Computed values

formula, symmetry, theory, remark, calculated band gap [eV], experiment
AgTaS3, Cmcm, HSE06 hybrid DFT, -, 0.39, -
CuSi2P3, "Imm2, no. 44", HSE06 hybrid DFT, -, 0.26, -
SnTlI3, "Cmcm, no. 63", r²SCAN+rVV10, -, 1.69, -
matlockite-type SrBrF, P4/nmm, DD-r²SCANH with spin-orbit coupling, -, 7.96, -
tetragonal BaO2, -, HSE06 hybrid DFT, -, 3.82, -
Hf3SnB, Pm-3m, r²SCAN+rVV10, -, 0.00, -
In2Rh, "Fddd, no. 70", r2SCAN meta-GGA, -, 0.00, -
KTlF4, P4/mmm, HSE06 hybrid DFT, -, 3.95, -
orthorhombic Ag2SO4, -, HSE06 hybrid DFT, -, 3.02, "optical gap = 3.86 eV (at room temperature, by diffuse reflectance, on a polycrystalline sample)"
InCsI2, "R-3m, no. 166", r²SCAN+rVV10, -, 2.65, -
Ga3ScN4, "Pmn2_1, no. 31", HSE06 hybrid DFT, -, 3.79, -
Bi2Ca4Te, "Cc, no. 9", HSE06 hybrid DFT, -, 1.60, -
β-Rb2C2O4, -, HSE06 hybrid DFT, -, 4.69, -
Sr3Sn4Se7, C2, HSE06 hybrid DFT, -, 1.24, -
AlTlSi2P4, "P-42m, no. 111", r²SCAN+rVV10, -, 0.88, -
trigonal Bi2Mg3, -, r2SCAN meta-GGA, -, 0.26, "Bi2Mg3 (amorphous): optical gap = 0.26 eV (film, 85 K, as deposited, unannealed, optical absorption)"
Al2ScLuO6, "Pmn2_1, no. 31", GW (G₀W₀@r²SCAN), -, 7.93, -
Nd2O2CN2, "P-3m1, no. 164", r2SCAN meta-GGA, 4f levels left out, 4.15, -
Al2Li2Si3O10, "P-1, no. 2", HSE06 hybrid DFT, -, 7.29, -
CdCuI3, "P-3m1, no. 164", optB86b-vdW, -, 0.99, -
RaBaO2, P-3m1, HSE06 hybrid DFT, -, 3.14, -
Zn4SiTe6, "C222, no. 21", HSE06 hybrid DFT, -, 1.84, -
Cs2O, "P-3m1, no. 164", HSE06+D3, -, 2.36, Cs2O (R-3m): band gap = 2.0 eV
GaCsS2-mC16, -, DD-r²SCANH with spin-orbit coupling, -, 5.57, -
IrRhCu2O4, "R-3m, no. 166", HSE06 hybrid DFT, -, 2.13, -
BiTl3O3, "Cm, no. 8", r²SCAN+rVV10, -, 0.82, -
NbCuK2Se4, "Fddd, no. 70", r²SCAN+rVV10, -, 1.86, -
Ti2Al3KO9, "P-3, no. 147", HSE06 hybrid DFT, -, 5.07, -
rhombohedral perovskite CsGeCl3, -, DD-RSH-CAM with spin-orbit coupling, -, 3.18, -
Ruddlesden–Popper PbCs2Br4, -, DD-r²SCANH with spin-orbit coupling, -, 3.04, -
Ag4Nd3Si4, "Immm, no. 71", r2SCAN meta-GGA, 4f levels left out, 0.00, -
Lu6Ge4O17, P2/c, HSE06 hybrid DFT, -, 5.37, -